Calculated properties

| crystal | space group | case | method | remark | result | lab value |
|---|---|---|---|---|---|---|
| intermetallic Fe4CoPt2Ni | Amm2, #38 | - | PBEsol | - | near-Fermi-level density of states (DOS, window half-width ≈ 0.4 eV) 1.059 states/eV per atom; spin polarisation of the electronic states near the Fermi level -33.44 %; maximum site-projected spin moment 2.636 Bohr magnetons | - |
| mercury aluminum sulfide HgAl2S4 | I41/amd, #141 | point defect Tl_{Hg}, sublattice concentration 1/4 | HSE06 | doubtful | calculated largest eigenvalue gap in the neighborhood of the Fermi level 0.901 eV; cell spin magnetic moment 0.494 Bohr magnetons; maximum site-projected spin moment 0.133 Bohr magnetons | - |
| rubidium silver chromium oxide Rb3AgCr2O8 | P-3m1, #164 | - | vdW-DF-cx | - | volume per atom 17.1 Å³ per atom | - |
| α-GeSe | Pnma | sheet, 1 layer | HSE06@PBE | - | calculated VBM–CBM gap 1.61 eV | GeSe (Pnma): band gap 1.26 eV (nanostructure, 4 layers, diffuse reflectance) |
| yttrium ruthenium silicide YRu2Si2 | I4/mmm, #139 | point defect V_{Y}[0], cell size N_atoms = 25 | rSCAN | - | near-Fermi-level density of states (DOS, window half-width ≈ 0.4 eV) 0.475 states/eV per atom | - |
| Al4 As3 P1 | P63mc, #186 | - | PET-OMat-S (machine-learned potential) | - | Hill-averaged shear modulus GH 41.89 GPa; aggregate Young's modulus Y (VRH) 104.5 GPa; stiffness matrix element C11 129.5 GPa; stiffness matrix element C12 45.63 GPa; stiffness matrix element C13 31.43 GPa; stiffness matrix element C33 145.7 GPa | - |
| Mo1 S2 Se2 W1 | Pm, #6 | ultrathin sheet, N = 3 layers | vdW-DF-cx | doubtful | CBM depth below vacuum 5.72 eV | - |
| gallium tin telluride GaSnTe2 | P4/mmm, #123 | (110) surface, slab thickness = 6.1 Å | rev-vdW-DF2 | - | work function 4.58 eV | - |
| TiSi | Cmmm | (010) surface, 10.5 Å film | r²SCAN | - | work function 3.63 eV | - |
| Ba1 La1 O6 Ru1 Sr1 | R3, #146 | - | PBEsol | - | heat of formation -2.46 eV atom⁻¹ | - |
| GeSSe | - | neutral Se vacancy in a sheet, under -1% of biaxial strain in its plane, 36-atom cell, from the pure elements | LDA | - | formation energy 0.06 eV | - |
| 2H-AlN(11-20) surface | - | slab thickness = 9.4 Å | PBE | - | ⟨dNN⟩ 1.857 Å; geometric slab thickness excluding atomic radii 7.832 Å; separation of the closest pair of atoms 1.802 Å | - |
| Bi1 Sb1 Se1 Te2 | C2/m, #12 | ultrathin sheet, N = 2 layers | HSE06 | - | ionization potential 5.20 eV | - |
| anti-Ruddlesden-Popper Sr4Sb2O | - | - | PBEsol | - | frequency of the lowest Γ-point optical mode (negative values denote imaginary frequencies) -40.73 cm^-1 | - |
| Cd3 S1 Se2(001) surface | Immm, #71 | slab thickness = 17.7 Å | LDA | - | work function 5.30 eV | - |
| intermetallic Pt2Ni3(100) surface | C2/m, #12 | slab thickness = 11.2 Å | PBEsol | doubtful: it includes the strain energy of another functional's geometry | surface energy γ 2.83 J/m2 | - |
| CsRbPdCl6 | F-43m | - | PBEsol | - | mass density 3.550 g cm⁻³; ⟨dNN⟩ 2.594 Å; a-axis length 10.02 Å; average distance from Cs to its 12 nearest neighbors 3.547 Å; average distance from Rb to its 12 nearest neighbors 3.547 Å | - |
| sodium silver chloride NaAgCl2 | P4/mmm, #123 | - | PBE | doubtful: it includes the strain energy of another functional's geometry | heat of formation -1.14 eV atom⁻¹ | - |
| NbRe3S4Te4 | R3m | - | PBEsol | - | near-Fermi-level density of states (DOS, window half-width ≈ 0.4 eV) 0.387 states/eV per atom | - |
| As1 In2 P1 | R3m, #160 | - | PET-OMAD-S (machine-learned potential) | - | volume per atom 26.8 Å³ per atom | - |
| hafnium zirconium oxide HfZrO4 | I41/a, #88 | point defect Cu_{Zr}, sublattice concentration 1/4 | PBEsol | - | cell spin magnetic moment 1 Bohr magnetons; maximum site-projected spin moment 0.334 Bohr magnetons | - |
| titanium chromium nitride Ti2CrN3 | Immm, #71 | (001) surface, slab thickness = 8.8 Å | r²SCAN | - | near-Fermi-level density of states (DOS, window half-width ≈ 0.2 eV) 0.327 states/eV per atom; spin polarisation of the electronic states near the Fermi level -2.00 %; maximum site-projected spin moment 2.510 Bohr magnetons | - |
| niobium tungsten molybdenum sulfide Nb2WMoS8 | Pmm2, #25 | point defect Fe_{Mo}, sublattice concentration 1/4 | r2SCAN+rVV10 | doubtful | near-Fermi-level density of states (DOS, window half-width ≈ 0.4 eV) 0.325 states/eV per atom | - |
| Ge1 N4 O2 Si3 | P1, #1 | - | PBE | - | volume per atom 12.6 Å³ per atom | - |